First-principles data

orthorhombic KSrFe₄P₄ (space group Cmmm) was studied in r2SCAN, where its E_form equals -0.63 eV/atom.
Within r2SCAN, monoclinic RaPdTl (space group C2/m) is found to have an E_form of -0.47 eV/atom.
tetragonal Rb₃WO₄F (space group I4/mcm) was studied in r2SCAN, where its E_form equals -2.47 eV/atom.
Within r2SCAN+rVV10, tetragonal boron thiophosphate (space group I4̄) is found to have an E_form of -0.36 eV/atom.
Within optB86b-vdW, 4H-stannic selenide (space group P6₃mc) is found to have an E_form of -0.34 eV/atom. In the lab, SnSe2 (P-3m1) shows a formation enthalpy of -125 kJ/mol (298 K).
NaLi3Se2 (space group P-4m2) was studied in HSE06, where its E_form equals -1.29 eV/atom.
Within r2SCAN, RbNaZnO2 (space group C2/c) is found to have an E_form of -1.51 eV/atom.
cubic perovskite rubidium tantalate was studied in r2SCAN, where its E_form equals -2.84 eV/atom.
NiAs-type baria (space group P6₃/mmc) was studied in r2SCAN, where its E_form equals -2.64 eV/atom. Experimentally, BaO (Fm-3m) has a formation enthalpy of -548 kJ/mol (quoted experimental value).
Within r2SCAN, La4In3Te (space group Pm-3m) is found to have an E_form of -0.72 eV/atom.
hexagonal LaRu₃B₂ (space group P6/mmm) was studied in PBEsol, where its E_form equals -0.41 eV/atom.
Within r2SCAN, monoclinic Na₂(NO₂)(NO₃) (space group C2) is found to have an E_form of -0.94 eV/atom.
trigonal SrTaSbO₆ (space group P312) was studied in r2SCAN, where its E_form equals -2.63 eV/atom.
Within PBE, trigonal BaLa₄Y₅ (space group P3̄m1) is found to have an E_form of 0.03 eV/atom.
cubic HfPd₃ (space group Pm3̄m) was studied in PBE, where its E_form equals -0.85 eV/atom. In experiments on HfPd3 (P63/mmc), the formation enthalpy is -354 kJ/mol.
Within PBEsol, tetragonal SrThSc₂Si₂ (space group P4/nmm) is found to have an E_form of -0.54 eV/atom.